Simulation summary

InBAl2As4 (No. 6); LDA; lowest optical phonon at the zone centre (negative if imaginary): 57.94 cm⁻¹
GaAlN2 (No. 156), (0001) plane strained biaxially by +1%; SevenNet-l3i5 (machine-learned potential); volume: 11.3 Å³ per atom
Sr2ZrSnO6 (No. 124); PBEsol; volume: 13.5 Å³ per atom
Cu3Si4O12 (Im-3); SevenNet-l3i5 (machine-learned potential); shear modulus (Hill average): 139.1 GPa; Young's modulus (Hill average): 345.8 GPa; elastic constant C11: 395.6 GPa; elastic constant C12: 138.0 GPa; elastic constant C44: 146.5 GPa; Poisson's ratio (Hill average): 0.243
SnTiO4 (I41/amd); PBEsol; lowest optical phonon at the zone centre (negative if imaginary): -107.7 cm⁻¹; mean electronic relative permittivity: 5.010
TiZr2HfSi4 (No. 25); PET-OMat-S (machine-learned potential) (remark: without LO-TO splitting); top optical phonon: 362 cm⁻¹
CuHg3 (No. 221); MACE-MPA-0 (machine-learned potential); volume: 20.7 Å³ per atom
TaRuRhCo (No. 47), at a pressure of 5 GPa; LDA; density of states within about 0.2 eV of the Fermi level: 0.939 states/eV per atom; mean Fermi velocity: 3.773 10⁵ m/s
Ta3N5 (Imm2), -1.5% biaxial strain in the (001) plane; r²SCAN; hole mass (harmonic mean over directions): 0.514 m_e; energy relative to the unstrained cell: 9.916 meV/atom; mean in-plane stress, positive in tension: -9.047 GPa
AgMnSi2O6 (No. 15); PBE+U; largest spin moment on one atom: 3.990 μB
ZrTiSi2 (No. 59); RPBE; density of states within about 0.2 eV of the Fermi level: 0.446 states/eV per atom
Mn2BiVO6 (No. 63); PBE+U; volume: 15.0 Å³ per atom
Ge2STe (No. 6), (100) plane strained biaxially by +1.6%; PET-OMat-S (machine-learned potential); volume: 27.4 Å³ per atom
RuNiAl2 (No. 123); PBEsol; density of states at the Fermi level: 0.349 states/eV per atom; mean Fermi velocity: 5.377 10⁵ m/s
SrPbPI (No. 25), constrained to the BaPbPI lattice; PBE+D3(BJ) (remark: doubtful: the gap is so narrow that the bands may be crossed or inverted); computed band gap: 0.12 eV
RuNiPtAl2 (No. 107); MACE-MPA-0 (machine-learned potential); elastic constant C11: 128.7 GPa; elastic constant C12: 187.3 GPa; elastic constant C13: 161.4 GPa; elastic constant C33: 294.7 GPa; elastic constant C44: 109.9 GPa
HfZr4CN4 (No. 44), shear strain of +2.25% between the [100] and [001] directions; MS2; density of states within about 0.2 eV of the Fermi level: 0.303 states/eV per atom
ReLi2Cl6 (No. 148); r2SCAN+rVV10 (remark: not the ground state); density: 3.607 g/cm³; mean distance to the nearest neighbour: 2.387 Å; lattice constant a: 6.219 Å; lattice constant c: 17.02 Å; mean distance from the Li site to its 3 nearest neighbours: 2.473 Å
Al2PAs (P-4m2); HSE06; computed band gap: 1.96 eV
ScGaO3 (No. 155), constrained to the ScAlO3 lattice; PBE; mean electron mass: 0.49 electron masses
YCl3 (yttrium trichloride) (No. 176); PBEsol (remark: without LO-TO splitting); top optical phonon: 268 cm⁻¹
Hg4SSeTe2 (P-42m); PBEsol (remark: without LO-TO splitting); top optical phonon: 226 cm⁻¹
Fe (elemental iron) (No. 225); PBEsol; volume: 9.9 Å³ per atom [lab value: volume = 11.58 Å³/atom (diffraction)]
SiC (carborundum) (No. 156); r²SCAN; energy of formation: -0.36 eV per atom [lab value: SiC (phase not stated): formation enthalpy = -15 kcal/mol (298 K)]
Hf2ZrS4Se2, sheet, +1.6% uniaxial strain along a shortest lattice vector; HSE06@PBE; computed smallest direct gap: 2.178 eV
Ti2VCN2 (No. 12), (100) plane strained biaxially by -1.5%; GFN1-xTB (tight binding); energy relative to the unstrained cell: 4.898 meV/atom; mean in-plane stress, positive in tension: -6.511 GPa
WMo3N4 (No. 10), uniaxial strain ∥ [010]: +2%; BLYP; density of states within about 0.2 eV of the Fermi level: 0.445 states/eV per atom
Cd3ZnS2Se2 (No. 6); PET-OMat-S (machine-learned potential); energy of formation: -0.64 eV per atom
HfNbFe4 (No. 216); PBE; volume: 13.6 Å³ per atom
L12 Pt3Zn (No. 221); PBE; lattice constant a: 3.928 Å; density: 17.82 g/cm³; mean distance to the nearest neighbour: 2.778 Å [lab value: a = 3.893 Å (AuCu3 I type (L1_2))]
CdSnSb2 (No. 160), uniaxial strain ∥ [1-100]: +0.75%; LDA; computed band gap: 0.00 eV
Ir2CoAl3 (No. 12); SevenNet-0 (machine-learned potential); volume: 13.1 Å³ per atom